Simulation summary

Crystal, Symmetry, Case, experiment, Method, Result
cubic Mg2GeSe4, Fd-3m, -, -, r²SCAN, lattice constant a 10.88 Å; density 4.509 g/cm³; mean distance to the nearest neighbour 2.490 Å; shortest distance from Mg to its first shell of neighbours 2.688 Å; longest distance from Mg to its first shell of neighbours 2.688 Å
tetragonal Co4EuP3, P4/mmm, +1% biaxial strain in the (001) plane, -, PBEsol, lattice constant a 3.679 Å; lattice constant c 7.838 Å; density 7.522 g/cm³; mean distance to the nearest neighbour 2.284 Å; shortest distance from Co to its first shell of neighbours 2.173 Å; longest distance from Co to its first shell of neighbours 2.239 Å
C16H8N2, P-1, at 2 GPa, "C16H8N2 (P-1): a = 3.798, b = 8.391, c = 9.099 Å (103 K, X-ray diffraction, on the paper's own axes)", HSE06+D3, lattice constant a 3.633 Å; lattice constant b 8.062 Å; lattice constant c 8.808 Å; density 1.567 g/cm³; mean distance to the nearest neighbour 1.166 Å; shortest distance from N to its first shell of neighbours 1.156 Å
hexagonal GaZnCu6, P-6m2, -, -, r²SCAN, lattice constant a 5.144 Å; lattice constant c 4.203 Å; density 8.903 g/cm³; mean distance to the nearest neighbour 2.556 Å